Computed values

cubic Rb2VMnF6 [Fm-3m] by r2SCAN meta-GGA -> average volume per atom 15 Å³/atom
monoclinic ordered YAl0.5Ga0.5N2 [C2/m] by DFT (PBEsol) -> average volume per atom 12 Å³/atom
rhombohedral KBe2BO3F2 [R32], (10-10) plane strained biaxially by -1.5% by r2SCAN meta-GGA -> average volume per atom 11 Å³/atom [observed: unstrained KBe2BO3F2 (R32): volume = 11.78 Å³/atom (diffraction)]
HP3-silicon(IV) sulfide by GAM -> average volume per atom 23 Å³/atom [observed: volume = 21.34 Å³/atom (diffraction)]
tetragonal Ba4AuZn [P4/mmm] by HSE06 hybrid DFT -> average volume per atom 44 Å³/atom
monoclinic InGa2Al3As4BiSb [Cm] by HSE06 hybrid DFT -> average volume per atom 26 Å³/atom
orthorhombic CsCuS [Cmcm], uniaxial [010] strain of -1.2% by DFT (PBEsol) -> average volume per atom 32 Å³/atom
tetragonal GaAl4N2P3 [I-4m2], (001) plane strained biaxially by +1.6% by PET-OMat-S (machine-learned potential) -> average volume per atom 16 Å³/atom